DFT results

Task: estimate the HSE06@PBE result for ZnIn2S4 (I-4).
Answer: theoretical min. direct gap 2.558 eV
Experimentally, ZnIn2S4 (hexagonal, P63mc) has a band gap of 2.4 eV (powder, UV-vis diffuse reflectance).

Q: What does HSE06 give for Sn₂SSe (Pmn2₁) (-0.5% uniaxial strain parallel to [001])?
A: The theoretical min. direct gap is 1.460 eV.

Q: What does PBE0 give for PbCd₅S₂Se₄ (Cm) (+0.75% uniaxial strain parallel to [010])?
A: The theoretical min. direct gap is 2.878 eV.

Q: What does MS2 give for 3R-WS₂ (R3m)?
A: The theoretical min. direct gap is 1.976 eV.
Measurements on WS2 (R3m) find a smallest direct gap of 2.06 eV (3R, 77 K, A exciton transition energy, exciton binding not added).

Q: What does r2SCAN give for Na₂LiF₃ (P3̄m1) ((0001) in-plane biaxial strain of -2%)?
A: The theoretical min. direct gap is 7.602 eV.

Task: estimate the PBE result for Li₄SnO₄ (P1̄).
Answer: theoretical min. direct gap 2.655 eV

Q: What does MS2 give for Li₂TaNbO₆ (R3)?
A: The theoretical min. direct gap is 4.381 eV.

Task: estimate the HSEsol result for In₃GaTe₄ (I422) ((110) in-plane biaxial strain of +3%).
Answer: theoretical min. direct gap 0.728 eV

Q: What does LDA give for Ga₅PAs₄ (R3m) ((0001) in-plane biaxial strain of +1%)?
A: The theoretical min. direct gap is 0.374 eV.
When unstrained GaP0.2As0.8 (alloy, F-43m) is measured, the band gap is 1.65 eV (300 K, direct, electroreflectance).

Q: What does HSE06@PBE give for Li₂SrNb₂O₇ (I4/mmm) (under biaxial strain of +2% in the (001) plane, other dimensions fixed)?
A: The theoretical min. direct gap is 3.928 eV.

Q: What does HSE06 give for pyrochlore La2Ti2O7 (Fd-3m) (-1% biaxial strain in the (001) plane)?
A: The theoretical min. direct gap is 4.455 eV.
Measurements on unstrained La2Ti2O7 (monoclinic perovskite, P21) find a band gap of 3.8 eV.

Q: What does PBEsol give for cotunnite-type BaCl₂?
A: The theoretical min. direct gap is 4.880 eV.

Q: What does PBE give for SrCaZr₂O₆ (P4/mmm)?
A: The theoretical min. direct gap is 3.599 eV.

Task: estimate the LDA result for WMoS₂Se₂ (Cm).
Answer: theoretical min. direct gap 1.261 eV
Experiment gives WMoS2Se2 (alloy, P63/mmc) an optical gap of 1.74 eV (nanostructure, UV-Vis absorbance).

Q: What does optB88-vdW give for WMo3SeTe7 (P3m1) (-0.75% biaxial strain in the (0001) plane)?
A: The theoretical min. direct gap is 0.833 eV.

Task: estimate the optB88-vdW result for Cd3Zn2S3Se2 (Cm) (+2.25% uniaxial strain along [001]).
Answer: theoretical min. direct gap 0.837 eV

Q: What does r2SCAN give for InGaAl₂S₅O (P1)?
A: The theoretical min. direct gap is 1.968 eV.

Task: estimate the HSE06@PBE result for Mo₄SSe₇ (P3m1) (under biaxial strain of -1.5% in the (0001) plane, other dimensions fixed).
Answer: theoretical min. direct gap 1.782 eV

Q: What does HSE06@PBE give for GaAl2BN4 (Pmm2) (at 4 GPa)?
A: The theoretical min. direct gap is 3.728 eV.

Q: What does HSEsol give for Al2PAs (P3m1) (+0.5% uniaxial strain along [11-20])?
A: The theoretical min. direct gap is 2.879 eV.

Q: What does HSE06@PBE give for Mo₂S₃Se (P3̄m1) (+4.5% shear, axes [11̄00] and [112̄0])?
A: The theoretical min. direct gap is 2.202 eV.

Task: estimate the PBE0@PBE result for GeCSi₂O₈ (C2).
Answer: theoretical min. direct gap 7.573 eV

Q: What does GW (G0W0@PBE) give for LaYSe₃ (P3m1)?
A: The theoretical min. direct gap is 2.466 eV.

Q: What does PBE give for CdTe ((111) in-plane biaxial strain of +1%)?
A: The theoretical min. direct gap is 0.495 eV.
In the lab, unstrained CdTe (F-43m) shows a band gap of 1.45 eV (bulk).

Task: estimate the PBE result for orthorhombic CsPbBr3 (Pnma) (-1.2% biaxial strain in the (001) plane).
Answer: theoretical min. direct gap 2.976 eV

Q: What does HSE06@PBE give for Li2CdZnP2 (R3m) (+2% biaxial strain in the (0001) plane, other dimensions held)?
A: The theoretical min. direct gap is 1.628 eV.

Task: estimate the PBE result for GeSiO₄ (C222₁).
Answer: theoretical min. direct gap 4.224 eV

Q: What does HSE06@PBE give for Ga2PSb (P-4m2) (P-4m2 order with 33% unlike pairs)?
A: The theoretical min. direct gap is 0.945 eV.

Task: estimate the TASK result for YInN₂ (R3̄m).
Answer: theoretical min. direct gap 3.036 eV

Task: estimate the LDA result for In5GaN6 (Cm) (-0.8% uniaxial strain along [001]) (remark: doubtful: the gap is so narrow that the bands may be crossed or inverted).
Answer: theoretical min. direct gap 0.043 eV

Task: estimate the mBJ result for cubic CaZrO3 (Pm-3m).
Answer: theoretical min. direct gap 4.710 eV

Q: What does HSE06 give for LaScO₃ (P3m1) (with the lattice vectors of LaYO₃)?
A: The theoretical min. direct gap is 5.099 eV.
Experiment gives unstrained LaScO3 (Pnma) a band gap of 6.0 eV (onset of optical conductivity).